DFT (r2SCAN) predicts that PdCu4 intermetallic (space group P42/m, #84) (+2.4% biaxial strain in the (001) plane) has a lattice constant a of 5.978 Å, a lattice constant c of 6.926 Å, a density of 9.678 g/cm³, a mean distance to the nearest neighbour of 2.525 Å, a shortest distance from Pd to its first shell of neighbours of 2.540 Å and a longest distance from Pd to its first shell of neighbours of 2.743 Å. As measured, unstrained PdCu4 (P42/m) has a = 5.826, c = 7.328 Å (diffraction). DFT (r2SCAN) predicts that Pb2STe (space group R3m) has a lattice constant a of 4.423 Å, a lattice constant c of 86.48 Å, a density of 7.808 g/cm³, a mean distance to the nearest neighbour of 3.087 Å, a shortest distance from Te to its first shell of neighbours of 3.229 Å and a longest distance from Te to its first shell of neighbours of 3.237 Å. rVV10 predicts that C7H8O (space group P21, #4) has a lattice constant a of 5.676 Å, a lattice constant b of 4.711 Å, a lattice constant c of 10.71 Å, a density of 1.256 g/cm³, a mean distance to the nearest neighbour of 1.100 Å and a β of the conventional cell of 92.81 °. DFT (r2SCAN) predicts that barium germanide (Ba3Ge4) (space group Cmmm, #65) has a lattice constant a of 11.83 Å, a lattice constant b of 12.28 Å, a lattice constant c of 12.17 Å, a density of 5.279 g/cm³, a mean distance to the nearest neighbour of 2.922 Å and a shortest distance from Ba to its first shell of neighbours of 3.278 Å. When it is measured, a = 11.799, b = 12.21, c = 12.097 Å (diffraction, on the paper's own axes).